Simulation summary

GGA-PBEsol predicts that neptunium monoselenide in Fm-3m has a density of states N(E) averaged over approximately EF ± 0.2 eV of 3.543 states/eV per atom, an average vF of 1.011 10⁵ m/s, a spin polarisation of the electronic states near the Fermi level of 84.53 % and a largest atomic spin magnetic moment of 3.595 μB. As measured, it has an ordered moment of 1.3 μB (for Np).
vdW-DF gives V4W5 in I4/mmm a density of states N(E) averaged over approximately EF ± 0.2 eV of 0.713 states/eV per atom.
GGA-PBEsol predicts that Au₄Nb in I4/m has a density of states N(E) averaged over approximately EF ± 0.2 eV of 0.918 states/eV per atom.
GGA-PBEsol gives Ca₂O₃Sc in Immm a density of states N(E) averaged over approximately EF ± 0.2 eV of 0.257 states/eV per atom, a Hill-averaged shear modulus GH of 95.45 GPa, an E_VRH of 232.7 GPa, a polycrystalline Poisson's ratio ν (Hill average) of 0.219, a polycrystalline longitudinal elastic wave velocity vl of 8.277 km s⁻¹ and a vt (polycrystal) of 4.966 km s⁻¹.
HSE06 hybrid DFT gives a slab cut parallel to the (11-20) plane of Mg₂Pd₃Sb (about 9 Å thick (on the ordered crystal's own axes), with Li for the outermost Mg) a density of states N(E) averaged over approximately EF ± 0.2 eV of 0.266 states/eV per atom.
SOGGA gives the (110) surface of AgSn4Sb5 in I4/mmm (12.0 Å film) (remark: doubtful) a density of states N(E) averaged over approximately EF ± 0.2 eV of 0.468 states/eV per atom.
r2SCAN meta-GGA gives a (100)-oriented surface of PdSr₂ in I4/mcm (7.4 Å film) a density of states N(E) averaged over approximately EF ± 0.2 eV of 0.475 states/eV per atom.
GGA-PBEsol predicts that the (110) surface of TiV5 in C2/m (14.5 Å film) has a density of states N(E) averaged over approximately EF ± 0.2 eV of 1.495 states/eV per atom.